DFT results

r2SCAN+rVV10 run on orthorhombic GeO4Ti (Cmmm) finished: calculated E_g^dir = 1.71 eV
r2SCAN meta-GGA run on monoclinic Au2La5 (20-1) (C2/c) finished: surface energy σ = 0.86 J/m^2
r2SCAN+rVV10 run on monoclinic Ba2O3Zn (C2/c) finished: mass per unit volume = 6.25 g/cm^3, ΔE vs. competing phases = -37 meV per atom, cohesive energy = 4.95 eV per atom
r2SCAN meta-GGA run on tetragonal GaZr2 (321) (I4/mcm) finished: surface energy σ = 1.94 J/m^2
HSE06 hybrid DFT run on CaY2Te4 (P2/m) finished: largest eigenvalue of the κ_l tensor at room temperature (HSE06 + BTE) = 3.93 W m⁻¹ K⁻¹
r2SCAN meta-GGA run on tetragonal Ba4Bi4In (P42/nmc) finished: enthalpy of formation = -0.98 eV per atom
r2SCAN+rVV10 run on insoluble anhydrite (CaO4S) finished: mean atomic volume = 12.5 Å³/atom [measured: volume 12.71 Å³/atom (diffraction)]
r2SCAN+rVV10 run on monoclinic As3Ga5Te3 (Cm) finished: bulk elastic modulus = 52 GPa
r2SCAN meta-GGA run on Ca4Al6CrO16 (I-4) finished: enthalpy of formation = -3.13 eV per atom
r2SCAN meta-GGA run on monoclinic LiMn3O6 (Cm) finished: mass per unit volume = 4.68 g/cm^3, ΔE vs. competing phases = 14 meV per atom, cohesive energy = 4.93 eV per atom
r2SCAN+U with the gap of HSE06, with independent particles run on rhombohedral BaCs4O18V6 (R3c) finished: film k at 365 nm = 0.00, n_film(365 nm) = 1.99
r2SCAN+rVV10 run on ThAsSe (P4/nmm) finished: enthalpy of formation = -1.66 eV per atom